Computed values

1. monoclinic SnCu₂Te₃ (Cm, #8): LDA D(E) averaged from about 0.4 eV below to about 0.4 eV above EF 0.242 states/eV per atom
2. trigonal Be₂MgP₂ (10-11) surface (P-3m1, #164), 14.0 Å film: LDA ionization potential 4.47 eV
3. tetragonal AgPd₁₄Mn (P4/mmm, #123), neutral vacancy on the palladium sublattice (site 3 of 5), 32-atom cell: r²SCAN mean outward NN displacement Δr around the defect -0.039 Å, maximum host-atom displacement 0.049 Å
4. WO3 (P4/nmm): WC cell volume per atom 13.9 Å^3/atom; vs experiment: volume = 13.83 Å³/atom (diffraction)